{"compound": "CoSO4", "space_group": "Cmcm", "system": "at 1.5 GPa", "method": "HSE06", "total magnetic moment per atom [μB per atom]": 0.50}
{"compound": "ordered Zr0.75Hf0.25O2", "space_group": "P-4m2, No. 115", "system": "+2% (001) biaxial strain", "method": "PBEsol", "a-axis lattice constant [Å]": 3.649, "cell length c [Å]": 10.25, "mass density [g/cm³]": 7.056, "mean nearest-neighbour distance [Å]": 2.091, "shortest Zr–neighbor distance in the first coordination shell [Å]": 2.093, "maximum first-shell Zr–neighbour separation r_max [Å]": 2.094}
{"compound": "GaSb", "space_group": "Immm, No. 71", "method": "PET-OMat-S (machine-learned potential)", "cell volume per atom [Å3/atom]": 24.1}
{"compound": "CoTa2O6", "space_group": "C2/m, No. 12", "system": "-2.4% (001) biaxial strain", "method": "PBEsol", "max. atomic spin moment m_s [Bohr magnetons]": 2.590, "strain energy E_s [meV atom⁻¹]": 11.29, "average in-plane stress (tensile positive) [GPa]": -5.937}
{"compound": "KNaVNbO6", "space_group": "Pmmm, No. 47", "system": "in the KNaTaNbO6 lattice", "method": "PBE", "mean nearest-neighbour distance [Å]": 2.141, "average V-site bond length (6 nearest neighbors) [Å]": 1.968}
{"compound": "ReNbS2Te2", "system": "sheet, +1.2% biaxial strain in its plane", "method": "PBEsol", "remark": "doubtful", "valence band maximum below the vacuum level [eV]": 4.39}
{"compound": "beta-Ge3N4", "space_group": "P63/m, No. 176", "method": "mBJ", "computed bandgap energy [eV]": 3.62}
{"compound": "Sn4S3Se4Te", "space_group": "P3m1", "system": "-1.5% uniaxial strain along [0001]", "method": "r2SCAN+D3(BJ)", "cell volume per atom [Å3/atom]": 25.4}
{"compound": "WSnS2Se2", "space_group": "P3m1, No. 156", "method": "LDA", "remark": "doubtful: it includes the strain energy of another functional's geometry", "enthalpy of formation [eV atom⁻¹]": -0.36}
{"compound": "vacancy-ordered double perovskite Rb2SnBr6", "space_group": "Fm-3m, No. 225", "system": "-0.75% (001) biaxial strain", "method": "r2SCAN", "electron effective mass [m_0]": 0.36}
{"compound": "In2PBr", "space_group": "P-6m2, No. 187", "method": "PBE", "remark": "doubtful: it includes the strain energy of another functional's geometry", "enthalpy of formation [eV atom⁻¹]": -0.24}
{"compound": "ordered Mg0.25Cd0.25Zn0.5S", "space_group": "Amm2, No. 38", "method": "WC", "hole effective mass m_h* harmonically averaged over directions [m_0]": 0.422}
{"compound": "W4MnFeB4", "space_group": "P4/m", "method": "LDA", "electronic density of states near the Fermi level (within about 0.2 eV) [states/eV per atom]": 0.556, "spin polarisation near the Fermi level [%]": -8.19, "max. atomic spin moment m_s [Bohr magnetons]": 1.440}
{"compound": "ordered Mg0.5Cd0.25Zn0.25O", "space_group": "P3m1, No. 156", "method": "PBEsol", "electron effective mass [m_0]": 0.23}
{"compound": "Ta2O5", "space_group": "Cm, No. 8", "method": "LDA", "computed bandgap energy [eV]": 2.95, "measured": "Ta2O5 (Amm2): band gap 4.0 eV (powder, diffuse reflectance)"}
{"compound": "Al6Te3SeS2", "system": "free-standing 2D crystal", "method": "HSE06@PBE", "computed minimum direct band gap [eV]": 2.405}
{"compound": "Hf2ZrNbO8", "space_group": "Pmm2, No. 25", "method": "PET-OMAD-S (machine-learned potential)", "cell volume per atom [Å3/atom]": 10.8}
{"compound": "MgAgZnSn", "space_group": "F-43m", "method": "PBE", "remark": "doubtful: it includes the strain energy of another functional's geometry", "enthalpy of formation [eV atom⁻¹]": 0.08}
{"compound": "YAlN2", "space_group": "P3m1", "method": "LDA", "enthalpy of formation [eV atom⁻¹]": -1.74}
{"compound": "gamma-GaSe", "space_group": "R3m, No. 160", "method": "PBE+D3(BJ)", "a-axis lattice constant [Å]": 3.780, "cell length c [Å]": 23.80, "mass density [g/cm³]": 5.031, "mean nearest-neighbour distance [Å]": 2.467, "shortest Ga–neighbor distance in the first coordination shell [Å]": 2.451, "maximum first-shell Ga–neighbour separation r_max [Å]": 2.483, "measured": "a = 3.755, c = 23.91 Å (γ (3R)); GaSe (hexagonal, layered): density 5.03 g/cm³"}
{"compound": "Ga4P3", "space_group": "R-3m, No. 166", "method": "rev-vdW-DF2", "cell volume per atom [Å3/atom]": 17.6}
{"compound": "W4CS", "space_group": "I-4m2, No. 119", "method": "PET-MAD-S 1.6 (machine-learned potential)", "cell volume per atom [Å3/atom]": 13.9}
{"compound": "double perovskite Cs2NaBiI6", "method": "r2SCAN", "electron effective mass [m_0]": 0.35}
{"compound": "hcp Li", "method": "WC", "remark": "without LO-TO splitting", "highest Γ-point phonon frequency [cm^-1]": 331}